Computed values

- Bi2RuFeO6 in R3: r2SCAN meta-GGA (remark: doubtful: it includes the strain energy of another functional's geometry) formation energy from the elements -1.27 eV atom⁻¹
- SnSiWO6 in R3: DFT-LDA theoretical band gap 1.27 eV
- NaNF6 in Fm-3m: GLLB-SC electron effective mass m* 2.23 mₑ
- TiZrTe4, isolated sheet, +2.4% biaxial strain in its plane: DFT-LDA theoretical band gap 0.00 eV
- rock-salt TaN: PET-OMat-S (machine-learned potential) B_0 297 GPa [measured: TaN (phase not stated): bulk modulus = 288 GPa]
- Ga2CoRu in P4/mmm: DFT (PBEsol) (remark: doubtful: it includes the strain energy of another functional's geometry) formation energy from the elements -0.31 eV atom⁻¹
- NbHf2TiO8 in Cmm2: vdW-DF2 net magnetic moment μ 0.08 μB per atom
- TiZrSr2O6 in Fm-3m: RPBE (remark: doubtful: it includes the strain energy of another functional's geometry) formation energy from the elements -3.00 eV atom⁻¹
- SnPbO3 in P4mm: r2SCAN meta-GGA crystallographic density D_x 9.016 g/cm³, avg. NN distance r_NN 2.143 Å, cell parameter a 4.086 Å, average of the 5 shortest interatomic distances from the Sn site 2.046 Å [measured: SnPbO3 (phase not stated): density = 8.1 g/cm³]
- Bi2Te3 in R-3m, +2.4% biaxial strain in the (0001) plane: PBE+D3(BJ) (0001) out-of-plane strain -2.666 %
- mackinawite (FeS) in P4/nmm: DFT-LDA volume 15.1 A^3/atom [measured: volume = 16.98 Å³/atom (diffraction)]
- Cr2PI in P3m1: rev-vdW-DF2 volume 19.9 A^3/atom